Simulation summary

PBE+D3(BJ) run on Ta2Mo2S5Se3 (Pm), +1% biaxial strain in the (001) plane finished: theoretical band gap = 0.00 eV
DFT-PBEsol run on HfZrSnGeO8 (Pm), -0.5% uniaxial strain along [001] finished: CBM effective mass = 0.38 m0
GFN1-xTB (tight binding) run on β-cuprous chloride finished: volume = 20.9 Å³ per atom [experiment: volume = 21.25 Å³/atom (diffraction)]
WC run on RuCo (Pm-3m) finished: density of states N(E) averaged over approximately E_F ± 0.2 eV = 1.649 states/eV per atom, mean Fermi velocity ⟨v_F⟩ = 3.234 10⁵ m/s, spin polarisation near the Fermi level = -51.79 %, largest local magnetic moment (spin contribution) = 1.303 Bohr magnetons